EuPtAs2 (space group Cmcm, No. 63) | PBEsol | volume per atom: 21 Å^3/atom
ScBi2AlGaN5 (space group Cm, No. 8) | SOGGA | volume per atom: 14 Å^3/atom
CuAgAl2S3Te (space group Cm, No. 8) | PBEsol (remark: doubtful) | hole effective mass (harmonic mean over directions): 0.502 m0
Fe2Co2Al3Si (space group P4/mmm, No. 123), P4/mmm chemical order, 25% hetero-pairs | PBEsol | volume per atom: 11 Å^3/atom
SrLi2Pd (space group Cmcm, No. 63), keeping the SrMg2Pd lattice | MS-B86bl | DOS near E_F (about ±0.2 eV): 0.384 states/eV per atom
Os3Ge (space group Pm-3m, No. 221) | HSE06 | computed energy gap: 0.0 eV
NbTiN (space group P4/nmm, No. 129) | BEEF-vdW | volume per atom: 13 Å^3/atom
Pd8SbP2 (space group C2/m, No. 12) | PBEsol | DOS near E_F (about ±0.4 eV): 0.379 states/eV per atom | G_VRH: 40.48 GPa | Young's modulus (Voigt–Reuss–Hill average): 113.0 GPa | ν_VRH: 0.396 | longitudinal sound speed in the polycrystalline material: 4.749 km/s | polycrystalline shear wave velocity: 1.973 km/s
C5H10N10O2 (space group P-1), at 2 GPa | r2SCAN+D3(BJ)-ATM | computed minimum vertical band gap: 3.485 eV
Ag2Se (space group Pn-3m, No. 224) | TM | volume per atom: 29 Å^3/atom; vs observed: Ag2Se (P212121): volume 19.80 Å³/atom (diffraction)
Pt3AuBi8 (space group R-3, No. 148) | r2SCAN | DOS near E_F (about ±0.4 eV): 0.372 states/eV per atom
Fe6PtPdNi2 (space group P4mm, No. 99) | r2SCAN | DOS near E_F (about ±0.2 eV): 0.654 states/eV per atom | spin polarisation of the electronic states near the Fermi level: -59.50 % | max. atomic spin moment m_s: 3.184 Bohr magnetons
AlB2N2P (space group P3m1, No. 156) | r2SCAN | ΔH_f: -0.7 eV per atom
Pt2B (space group P4/mmm, No. 123) | BLYP | volume per atom: 14 Å^3/atom
Na2Li2SrP2 (space group R-3m, No. 166) | rSCAN | hole effective mass (harmonic mean over directions): 0.481 m0
ZnCdAs8 (space group P-1, No. 2) | r2SCAN | DOS near E_F (about ±0.2 eV): 0.052 states/eV per atom
La6IrO12 (space group R-3, No. 148), +3% (0001) biaxial strain | PBEsol | photon energy at which the absorption coefficient reaches 10 μm⁻¹: 1.425 eV | refractive index at a wavelength of 589 nm: 2.006 | refractive index at a wavelength of 193 nm: 2.537 | extinction coefficient k at 193 nm: 1.028
Cd2SeO (space group P-4m2, No. 115) | r2SCAN+D3(BJ) (remark: doubtful) | hole effective mass (harmonic mean over directions): 1.054 m0
MgCdGe (space group F-43m, No. 216) | r2SCAN+D3(BJ)-ATM+SOC | volume per atom: 22 Å^3/atom
PbTaNO2 (space group P4mm), on the lattice of CaTaNO2 | TASK | computed energy gap: 1.9 eV
MgYCu4 (space group F-43m) | PET-MAD-S 1.6 (machine-learned potential) | longitudinal sound speed in the polycrystalline material: 4.537 km/s | polycrystalline shear wave velocity: 2.380 km/s | elastic-constant Debye temperature T_D: 319.2 K
C8H6O4 (space group P-1, No. 2), under an applied pressure of 1 GPa | HSE06+D3(BJ) | computed energy gap: 3.6 eV
SiGe5O12 (space group Cm) | G0W0+BSE | lowest direct exciton binding energy: 0.900 eV | RI at 589 nm (incl. excitons): 1.635
Kr (space group Fm-3m, No. 225), under an applied pressure of 6 GPa | r2SCAN | photon energy at which the absorption coefficient reaches 10 μm⁻¹: 9.412 eV | optical reflectance for 589 nm light: 5.644 % | refractive index at a wavelength of 589 nm: 1.623 | extinction coefficient k at 589 nm: 0.000 | refractive index at a wavelength of 193 nm: 1.763 | extinction coefficient k at 193 nm: 0.000; vs observed: Kr (solid, Fm-3m) at ambient pressure: refractive index 1.346 (at 546.1 nm, solid at the triple point)
Hf3NiP (space group Cmcm, No. 63) | r2SCAN | DOS near E_F (about ±0.2 eV): 0.428 states/eV per atom | G_VRH: 64.82 GPa | Young's modulus (Voigt–Reuss–Hill average): 168.6 GPa | ν_VRH: 0.300 | longitudinal sound speed in the polycrystalline material: 4.498 km/s | polycrystalline shear wave velocity: 2.403 km/s
ScGaO3 (space group Pmn21, No. 31) | HSE06 | computed energy gap: 4.8 eV
Hf4Fe3Pt (space group P4/mmm, No. 123) | MACE-MPA-0 (machine-learned potential) (remark: without LO-TO splitting) | top zone-centre optical mode: 212 cm^-1
InAlB2P4 (space group I-42m) | MACE-MPA-0 (machine-learned potential) | incompressibility: 79 GPa
Pt2Ni (space group Cmcm, No. 63) | BLYP | DOS near E_F (about ±0.2 eV): 1.480 states/eV per atom | spin polarisation of the electronic states near the Fermi level: -46.99 % | max. atomic spin moment m_s: 0.734 Bohr magnetons
Ba2HgAs2 (space group Cmc21, No. 36), -0.8% (001) biaxial strain | r2SCAN | computed minimum vertical band gap: 0.340 eV
CdHgZn4O6 (space group P3m1, No. 156) | PBEsol | G_VRH: 22.84 GPa | Young's modulus (Voigt–Reuss–Hill average): 64.47 GPa | C11: 149.6 GPa | C12: 94.29 GPa | C13: 101.8 GPa | C33: 222.4 GPa
La2Zn2SiGe (space group P-6m2, No. 187) | PET-OMat-S (machine-learned potential) | wavenumber of the lowest-lying optical phonon at the Brillouin zone centre (negative if imaginary): 60.24 cm^-1